{"compound": "Ba2ZrTiO6", "space_group": "P4/mmm", "method": "r2SCAN+rVV10", "remark": "doubtful", "m_e* [m_0]": 0.74}
{"compound": "cadmium sulfide CdS", "space_group": "P63mc, hexagonal", "observed": "CdS (phase not stated): electron mass = 0.21 m_e (averaged effective mass)", "method": "PBE", "m_e* [m_0]": 0.12}
{"compound": "lead selenide PbSe", "system": "freestanding sheet, uniaxial strain ε_yy = -0.5%, y in-plane and ⊥ shortest lattice vector", "method": "LDA", "m_e* [m_0]": 0.11}
{"compound": "ordered MoSe1.5Te0.5", "space_group": "P3m1, trigonal", "system": "-0.5% biaxial strain parallel to (0001)", "method": "PBE+D3(BJ)", "m_e* [m_0]": 0.50}
{"compound": "zincblende AgBr", "system": "+1.5% (001) biaxial strain, out-of-plane dimension fixed", "observed": "unstrained AgBr (Fm-3m): electron mass = 0.29 m_e (weighted average over directions)", "method": "r²SCAN", "m_e* [m_0]": 0.25}
{"compound": "InSbSe2Te", "space_group": "R3m, rhombohedral", "method": "LDA", "remark": "doubtful: the gap is so narrow that the bands may be inverted", "m_e* [m_0]": 0.19}
{"compound": "silver scandium aluminum oxide Ag2ScAlO4", "space_group": "P-3m1, trigonal", "method": "r²SCAN", "m_e* [m_0]": 0.51}
{"compound": "ordered Hf0.5Ti0.5I4", "space_group": "P2, monoclinic", "system": "+1% uniaxial deformation along [100], cell otherwise fixed", "method": "PBE", "remark": "doubtful", "m_e* [m_0]": 2.36}
{"compound": "bismuth sulfide Bi2S3", "space_group": "Pnma, orthorhombic", "system": "ε_[010] = +1%, uniaxial", "observed": "Bi2S3 (Pnma): electron mass = 0.76 m_e (polycrystal, 3.4e+19 carriers per cm³, 295 K)", "method": "LDA", "m_e* [m_0]": 0.40}
{"compound": "silver lead oxide Ag2PbO2", "space_group": "C2/c, monoclinic", "system": "-4.5% biaxial strain parallel to (001)", "method": "PBE", "m_e* [m_0]": 0.50}
{"compound": "Ag3PS4", "space_group": "Pmn21, orthorhombic", "system": "+2.4% biaxial strain parallel to (001)", "method": "LDA", "m_e* [m_0]": 0.22}
{"compound": "NaCsGeF6", "space_group": "F-43m, cubic", "method": "r²SCAN", "m_e* [m_0]": 0.66}
{"compound": "barium titanium lead oxide Ba2TiPbO6", "space_group": "Amm2, orthorhombic", "system": "+3% biaxial strain parallel to (001)", "method": "r²SCAN", "m_e* [m_0]": 0.44}
{"compound": "α-Bi2SeO5", "space_group": "Aem2, orthorhombic", "system": "-4.5% (100) biaxial strain, out-of-plane dimension fixed", "method": "r2SCAN+D3(BJ)", "m_e* [m_0]": 0.70}
{"compound": "lanthanum yttrium oxide LaYO3", "space_group": "C2/m, monoclinic", "system": "-1% biaxial strain parallel to (001)", "method": "PBEsol", "remark": "doubtful", "m_e* [m_0]": 1.29}
{"compound": "HfTi2SiO8", "space_group": "Pm, monoclinic", "method": "PBEsol", "m_e* [m_0]": 1.08}